Computed values

orthorhombic CaBr2 by HSE06 -> cell volume per atom 33.4 Å^3/atom; vs measured: volume = 32.74 Å³/atom (diffraction)
TlTiO(PO4) (Pna21) by HSE06+D3 (remark: D3 may have made this false) -> cell volume per atom 14.0 Å^3/atom; vs measured: volume = 13.72 Å³/atom (293 K, diffraction)
gurimite (V2Ba3O8), on the r2SCAN structure by HSE06 -> computed electronic band gap 5.38 eV; vs measured: optical gap = 3.57 eV (powder, diffuse reflectance edge)
α-GeTe (R3m) by revTPSS -> length of lattice vector a 4.177 Å, c-axis length 10.654 Å; vs measured: a = 4.156, c = 10.663 Å (rhombohedral, hexagonal axes)
lacunar spinel Mo4GaS8 (F-43m) by revPBE+D3 -> length of lattice vector a 9.611 Å; vs measured: a = 9.74 Å (diffraction)
rock-salt EuSe (Fm-3m) by revPBE (remark: without LO-TO splitting) -> top zone-centre optical mode 123 cm-1; vs measured: zone-centre TO phonon = 127.8 cm⁻¹ (cubic, 300 K, IR measurement)
CuLaOS (P4/nmm) by r2SCAN -> cell volume per atom 16.9 Å^3/atom; vs measured: volume = 17.00 Å³/atom (diffraction)
chloropyromorphite (Pb5P3O12Cl) by r2SCANh -> electronic contribution to the dielectric constant 3.95
InCdCsTe3 (C2/c) by r2SCANh -> computed minimum direct energy gap 2.20 eV; vs measured: band gap = 1.78 eV (direct)
rock-salt NaBr (Fm-3m), on the r2SCAN+rVV10 structure by r2SCAN -> electronic contribution to the dielectric constant 2.75; vs measured: electronic permittivity = 2.59
ZnAs2 (P21/c) by AM05 -> length of lattice vector a 9.225 Å, unit-cell parameter b 7.681 Å, c-axis length 8.021 Å, lattice parameter β 102.57 degrees; vs measured: a = 9.287, b = 7.691, c = 8.01 Å (X-ray diffraction, on the paper's own axes)
rock-salt LaSb (Fm-3m) by HSEsol -> formation energy from the elements -1.51 eV atom⁻¹; vs measured: formation enthalpy = -1.54 eV/atom (NaCl type)
CsCl-type GaRu by AM05 -> length of lattice vector a 2.986 Å; vs measured: a = 3.01 Å (CsCl type)
fluorite-type CoSi2 (Fm-3m) by r2SCAN+D3 -> formation energy from the elements -0.45 eV atom⁻¹; vs measured: formation enthalpy = -24.6 kcal/mol (298 K)
fluorite CdF2 (Fm-3m) by r2SCAN0 -> formation energy from the elements -2.58 eV atom⁻¹; vs measured: formation enthalpy = -700 kJ/mol (298 K, thermochemical tables)
α-SnO (P4/nmm), on the r2SCAN+rVV10 structure by RPA (remark: from white Sn) -> formation energy from the elements -1.43 eV atom⁻¹; vs measured: formation enthalpy = -280.71 kJ/mol (romarchite)